Simulation summary

Compound  Symmetry  Case  expt.  Method  Phonon-induced electrical resistivity parallel to the basal plane at 300 K [μΩ·cm]  Phonon resistivity ρph parallel to c at T = 300 K [μΩ·cm]  Electron-phonon coupling constant λ  Electronic mean free path at T = 300 K [nm]
HfGe  P6_3/mmc  optimized from the NiAs prototype  HfGe (Pnma): resistivity 160 μΩ cm (polycrystal, 293 K, four-probe)  DFT-r2SCAN  26.75  24.17  0.278  11.62